Calculated properties

crystal  space group  system  functional  remark  result  measured
CsSnS3  P-1  -  r²SCAN+rVV10  -  enthalpy of formation -0.88 eV per atom  -
L10 NiPt  P4/mmm  -  r²SCAN+rVV10  -  width of the hyperbolic energy window 0.00 eV; chroma in the L*a*b* color space 3; CIELAB lightness 86; a* 1; b* value 3; minimum principal-axis plasma energy ħω_p,min 7.00 eV  -
MAX-phase Ti2GaC  -  -  DFT (r2SCAN)  -  line resistivity at 8 nm linewidth and 300 K (square cross-section, r2SCAN with any spin-orbit coupling correction) 19.3 μΩ-cm; r2SCAN Drude scattering time τ of electrons at 300 K, including any SOC correction 22.3 fs; r2SCAN Ziman electron-phonon resistivity at 77 K, SOC-corrected where applicable 1.55 μΩ-cm; ωp (r2SCAN + SOC correction, if any) 3.87 eV; d ln ρe-ph/dT at T = 300 K (r2SCAN, SOC-corrected where applicable) 0.419 % per K; maximum-to-minimum directional resistivity ratio 4.91  -
neodymium oxyselenide  P-3m1  -  DFT (r2SCAN)  -  atomic volume 19.6 Å3/atom  volume 19.12 Å³/atom (diffraction)
Mg4Se3S  R3m  -  strained cells' stresses (r²SCAN+rVV10)  -  input longitudinal modulus for the AMSET calculation 77 GPa  -
ZnBeTe2  I-42d  -  Slack's formula on r²SCAN's elastic constants  -  phonon thermal conductivity at T = 300 K (Slack model) 6.0 W/m·K  -
Nb3Ni2Si  Fd-3m  -  DFT (r2SCAN)  -  shear modulus G 64 GPa; Young's modulus (Y) 174 GPa  -
CdZn4O5  I-4m2  -  DFT (r2SCAN)  -  hydrostatic piezoelectric coefficient dh 0.0 pC/N; highest piezoelectric charge constant in shear 22.5 pC/N; maximum thickness-shear electromechanical coupling coefficient k² 20.0 %  -
Sc2GeAs  Cmcm  -  DFT (r2SCAN)  -  bulk modulus B 92 GPa  -
(10-10) ZrFe6Ge6 surface  P6/mmm  -  DFT (r2SCAN)  -  surface formation energy 1.49 J m⁻²  -
BT2  C2  -  hybrid DFT (HSE06)  without LO-TO splitting  maximum zone-center phonon frequency (no LO-TO splitting) 915 cm-1  highest zone-centre phonon 881.5 cm⁻¹ (confocal Raman)
Ta3SiN  Cmcm  -  DFT (r2SCAN)  -  enthalpy of formation -0.84 eV per atom  -
Be5Te3Se2  C2  -  r²SCAN+rVV10  -  shear modulus G 48 GPa; Young's modulus (Y) 116 GPa  -
C3A  P21  -  r²SCANh  -  electronic contribution to the dielectric constant 2.87; lowest zone-center optical phonon frequency 63 cm-1; highest Γ-point phonon frequency including LO–TO splitting 930 cm-1  -
Ta3MnFe8  R3m  -  DFT (r2SCAN)  -  atomic volume 13.2 Å3/atom  -
(100) V-phase Sc2AlSi2 surface  -  -  DFT (r2SCAN)  -  surface formation energy 1.40 J m⁻²  -
CaMnC  P42/nnm  -  DFT (r2SCAN)  -  enthalpy of formation 0.05 eV per atom  -
LiSbTeO6  R3  temperature: 600, bands: hse06, carriers: electrons, doping: 19  phonons at Γ and the response to a field (r²SCAN)  -  AMSET input static dielectric constant ε0 12.3; ħω_po 68 meV  -
Y3GaO6  Cmc21  -  r²SCAN, at 300 K with vibrations  -  r2SCAN volume at 300 K including vibrational effects 13.41 Å3/atom  -
CaIn2  P63/mmc  -  DFT (r2SCAN)  -  bulk resistivity at room temperature 30.6 μΩ-cm  -
ScIn3S6  R3  -  hybrid DFT (HSE06)  -  largest eigenvalue of the κl tensor at 300 K (HSE06 + BTE) 2.87 W/m·K  -
Ga4Bi3As  I-42m  -  r²SCAN+rVV10  -  phonon mean free path at 50% cumulative lattice thermal conductivity at 300 K (BTE, r2SCAN) 321.1 nm; 4-phonon to total scattering rate ratio for heat-carrying modes (phonon BTE, r2SCAN, 300 K) 24.0 %  -
CsK2Sc(PO4)2  P-3m1  -  DFT (r2SCAN)  -  atomic volume 14.7 Å3/atom  volume 14.72 Å³/atom (293 K, diffraction)
TaVP  Pnma  -  DFT (r2SCAN)  -  atomic volume 13.8 Å3/atom  -